When VO₂F (P4/mmm) is calculated with DFT-r2SCAN, the mean atomic volume is 12.5 Å³ per atom. We ran DFT-r2SCAN on hexagonal AlYO₃ (-0.8% uniaxial strain parallel to [11̄00]) and found that its mean atomic volume is 11.7 Å³ per atom. When unstrained AlYO3 (P63/mmc) is measured, the volume is 12.34 Å³/atom (diffraction). When TiZrPb₂O₆ (Pmm2) (+3.6% (001) biaxial strain) is calculated with DFT-PBE, the mean atomic volume is 14.5 Å³ per atom. We ran DFT-PBEsol on MnSe₂ (Pa3̄) and found that its mean atomic volume is 16.3 Å³ per atom.